Simulation summary

formula	symmetry	functional	r2SCAN band gap with spin-orbit coupling [eV]	experiment
CaCuScSe3	Cmcm	r2SCAN+SOC	0.86	-
dibismuth tritelluride (Bi2Te3)	C2/m	r2SCAN+SOC	0.00	Bi2Te3 (R-3m): band gap = 0.13 eV (298 K)
RbCeO(AsO4)	C2/c	r2SCAN+SOC	2.14	-
Bi3Zn2Ta3O14	R-3m	r2SCAN+SOC	2.28	-
CaLa2TiO6	R-3	r2SCAN+SOC	3.71	-
Sr6Lu2Al4O15	C2	r2SCAN+SOC	4.60	-
P4O7S	P-1	r2SCAN+SOC	4.32	-
Cu2CdGeTe3Se	Cm	r2SCAN+SOC	0.00	-
Ca2AgTaO6	P2_1/m	r2SCAN+SOC	0.82	-
NaIn2PaBr8	P2/m	r2SCAN+SOC	0.33	-
Tl2CaF8	C2/m	r2SCAN+SOC	3.55	-
Ba4PdRe2O12	C2/m	r2SCAN+SOC	1.38	-
Ba2Bi2S5	C2/m	r2SCAN+SOC	1.06	-
AgPSe4	C2/c	r2SCAN+SOC	0.55	-
Ca2SnSe3	Immm	r2SCAN+SOC	1.41	-
RaAl2Se4	I422	r2SCAN+SOC	3.57	-
Ca6Se5S	C2/m	r2SCAN+SOC	2.39	-
LiSnSbCl6	P312	r2SCAN+SOC	2.09	-
C16H12N2O	P1	r2SCAN+SOC	3.03	-
y-YPS	-	r2SCAN+SOC	6.00	-
lead hafnium oxide (PbHfO3)	Pbam	r2SCAN+SOC	2.92	band gap = 3.4 eV (perovskite, optical measurement)
C6H5Cl2N	P2_1/c	r2SCAN+SOC	3.68	-
K3H2I3	C2/m	r2SCAN+SOC	4.64	-
PbAs2O6	P-31m	r2SCAN+SOC	2.86	-